With HSE06, we obtain for In2AuAlSb2P2 (P1) (on the lattice of In2GaAlSb2P2) a calculated band gap of 0.00 eV.
Calculations on Mo5Ta3 (C2, #5) with EAM (force field) yield a lowest optical phonon at the zone centre (negative if imaginary) of 96.45 cm⁻¹.
With r2SCAN, we obtain for Ni3Li (Pm-3m, #221) a density of states within about 0.4 eV of the Fermi level of 0.885 states/eV per atom, a spin polarisation near the Fermi level of -59.36 %, a highest zone-centre vibration of the computed cell of 485.6 cm⁻¹ and a largest spin moment on one atom of 0.597 μB.
With PET-OMat-S (machine-learned potential), we obtain for MoB3 (R-3m, #166) a formation energy of -0.31 eV/atom.
With PBEsol, we obtain for Pt4Ir (I4/m, #87) (-1% [110] uniaxial strain) a density of states within about 0.2 eV of the Fermi level of 1.520 states/eV per atom, an energy relative to the unstrained cell of 1.263 meV/atom and a uniaxial stress, positive in tension of -2.738 GPa.
With MACE-MPA-0 (machine-learned potential), we obtain for Fe4Ag5 (I4/mmm) (remark: without LO-TO splitting) a highest zone-center phonon of 184 cm-1.
With PET-OMAD-S (machine-learned potential), we obtain for Te (R-3) (remark: without LO-TO splitting) a highest zone-center phonon of 125 cm-1. As measured, Te (crystalline tellurium (helical chains), P3121) has a highest zone-centre phonon of 144 cm⁻¹ (Raman spectroscopy).
Calculations on ordered Si0.25Ge0.75O2 (P-4, #81) ((001) plane strained biaxially by +2.4%) with PBEsol (remark: without LO-TO splitting) yield a highest zone-center phonon of 1004 cm-1.